Calculations on Al5P2As2N (R3m) with PET-OMat-S (machine-learned potential) (remark: without LO-TO splitting) yield a highest Γ-point phonon frequency of 678 cm-1.
Calculations on Rb2Pt3Se4 (Fmmm) with PET-OMat-S (machine-learned potential) yield a Voigt–Reuss–Hill shear modulus of 5.76 GPa, a Young's modulus (Voigt–Reuss–Hill average) of 15.69 GPa, a Hill-averaged Poisson ratio of 0.361, a polycrystalline longitudinal sound velocity of 1.982 km s⁻¹, a shear sound speed (polycrystalline) of 0.924 km s⁻¹ and a Debye temperature from elastic constants of 100.5 K.
Calculations on bixbyite Y2O3 with SevenNet-l3i5 (machine-learned potential) (remark: without LO-TO splitting) yield a highest Γ-point phonon frequency of 567 cm-1. As measured, Y2O3 (Ia-3) has a highest zone-centre phonon of 592 cm⁻¹ (powder, Raman).
With r2SCAN+rVV10, we obtain for ZrFe4Au (F-43m) a formation energy from the elements of -0.2 eV/atom.
With rev-vdW-DF2, we obtain for CuFeI4 (I-4) (remark: not the ground state) a max. atomic spin moment m_s of 3.444 μ_B.
Calculations on Ag2Zn2AlGaTe6 (P1) with r2SCAN+D4 yield a calculated energy gap of 0.7 eV.
With HLE17, we obtain for Al5PAs4 (I-4) a hole effective mass (harmonic mean over directions) of 0.314 m₀.
Calculations on NbPd2 (Immm) (under 2 GPa) with r²SCAN yield a lattice parameter a of 2.816 Å, a unit-cell edge length b of 3.920 Å, a c lattice constant of 8.387 Å, a D_calc of 10.97 g/cm3, an avg. NN distance r_NN of 2.788 Å and a minimum first-shell coordination distance d_min of Pd of 2.788 Å.
Calculations on CrRh2 (P6_3/mmc) ((11-20)-plane biaxial strain: -1%) with PBEsol yield a density of states within about 0.2 eV of the Fermi energy of 0.788 states/eV per atom, an E_strain of 4.977 meV atom⁻¹ and a direction-averaged in-plane stress σ_ip (positive for tension) of -6.201 GPa.
Calculations on HfZrCuZn (P4mm) with SCAN+rVV10 yield a density of states within about 0.2 eV of the Fermi energy of 0.983 states/eV per atom and a mean Fermi speed of 2.316 10⁵ m/s.
Calculations on InGa2TeSe2 (P3m1) ((0001)-plane biaxial strain: +1.2%) with r2SCAN+D3(BJ) yield an E_strain of 2.407 meV atom⁻¹ and a direction-averaged in-plane stress σ_ip (positive for tension) of 1.117 GPa.
Calculations on Mo4Ir3Pt (Fmm2) with SevenNet-l3i5 (machine-learned potential) yield a mean atomic volume of 15 Å3/atom.